Computed values

We ran GGA-PBE on the (001) surface of alpha-ZnP2 in P43212 (13.8 Å film) and found that its computed band gap is 1.49 eV. Experimentally, bulk ZnP2 (P41212) has a band gap of 2.18 eV (single crystal, 293 K). When a sheet of In2Ga2Se3S is calculated with PBE+D4, the computed band gap is 1.57 eV. We ran HSE on YAl4N5(100) in C2/m (13.0 Å thick layer) and found that its computed band gap is 1.26 eV. We ran GGA-PBEsol on ScAuGe in P63mc and found that its computed band gap is 0.00 eV. We ran GGA-PBEsol on GaAl2P2As in Imm2 and found that its computed band gap is 1.37 eV. When alpha-LiFeO2-type lithium indium oxide(100) (6.5 Å thick layer) is calculated with GGA-PBE, the computed band gap is 1.88 eV. Measurements on LiInO2 (I41/amd) find an optical gap of 4.0 eV (from a Tauc plot, at an unstated temperature, by diffuse reflectance, on a powder). We ran DFT-LDA on ordered RhSi0.5Ge0.5 in Pmc2_1 and found that its computed band gap is 0.00 eV. When ordered Mg0.5Zn0.5Te in R3m is calculated with HSE06@PBE, the computed band gap is 2.13 eV. We ran GGA-PBE on corundum-type In2O3 in R-3c and found that its computed band gap is 1.45 eV. As measured, it has a band gap of 3.0 eV (corundum type, approximate). We ran GGA-PBEsol on YScTaNbO8 in P2 and found that its computed band gap is 3.65 eV. We ran PBE+D3(BJ) on antifluorite magnesium silicide(110) (8.9 Å thick layer) and found that its computed band gap is 0.51 eV. In experiments on bulk Mg2Si (Fm-3m), the band gap is 0.77 eV (extrapolated to 0 K). When TiGe2O6 in C2/c is calculated with HSE, the computed band gap is 4.94 eV. We ran HSE06@PBE on the (110) surface of zinc-blende GaAs in F-43m (12.1 Å film) and found that its computed band gap is 1.53 eV. Experimentally, bulk GaAs (F-43m) has a band gap of 1.43 eV (bulk). When thallium indium disulfide-III in P6_3/mmc is calculated with PBE0@PBE, the computed band gap is 1.37 eV. As measured, TlInS2 (layered, C2/c) has a band gap of 2.28 eV (fundamental absorption edge). When YInN2(100) in P4/nmm (3.4 Å thick layer) is calculated with GGA-PBEsol, the computed band gap is 0.82 eV. We ran HSE06@PBE on monoclinic gallium(III) selenide and found that its computed band gap is 1.81 eV. Experiment gives Ga2Se3 (Cc) a band gap of 1.98 eV (β, 300 K, electrical). We ran HSE06@PBE on ordered Mg0.25Zn0.75S(100) in Pmn2_1 (9.6 Å thick layer) and found that its computed band gap is 3.94 eV. Experimentally, Mg0.25Zn0.75S (alloy, P63mc) has a band gap of 3.95 eV (film, 300 K, optical transmission). We ran PBE+D3 on ordered Sn0.5Si0.5O2(100) in C2 (5.0 Å thick layer) and found that its computed band gap is 0.00 eV. When IrMoO5(010) in Amm2 (7.9 Å thick layer) is calculated with r²SCAN, the computed band gap is 0.00 eV. When YGe3 in Cmcm is calculated with r²SCAN, the computed band gap is 0.00 eV. When HfZrSe2Te2 in Pm is calculated with DFT-LDA, the computed band gap is 0.00 eV. When a two-dimensional structure of BiSbTe3 in R3m (2-layer) is calculated with HSE06+D3(BJ), the computed band gap is 0.70 eV. We ran HSE06@PBE on Zn4CdS4Se in Cm and found that its computed band gap is 2.64 eV. When the (010) surface of CdZnO2 in Pmc21 (12.1 Å film) is calculated with HSE06@PBE, the computed band gap is 1.65 eV. We ran HSE06@PBE on ordered Mg0.5Zn0.5Br2 in C2/m and found that its computed band gap is 4.53 eV. When NbPdSi(001) in Pnma (3.7 Å thick layer) is calculated with GGA-PBE, the computed band gap is 0.00 eV. We ran GGA-PBEsol on a (100) slab of BaZn2Sn2 (roughly 7 angstroms thick) and found that its computed band gap is 0.00 eV. When ordered Cd0.5Zn0.5Te(110) in I-42d (4.4 Å thick layer) is calculated with HSE, the computed band gap is 2.98 eV. We ran WC on Heusler Ni2MnSn and found that its computed band gap is 0.00 eV. We ran PBE+D3(BJ) on ordered In0.5Ga0.5Se in P6_3mc and found that its computed band gap is 0.39 eV. When In3P2As(100) in Imm2 (8.3 Å thick layer) is calculated with HSE06@PBE, the computed band gap is 1.84 eV. When ZrSnS4 in Imma is calculated with GGA-PBEsol, the computed band gap is 0.24 eV.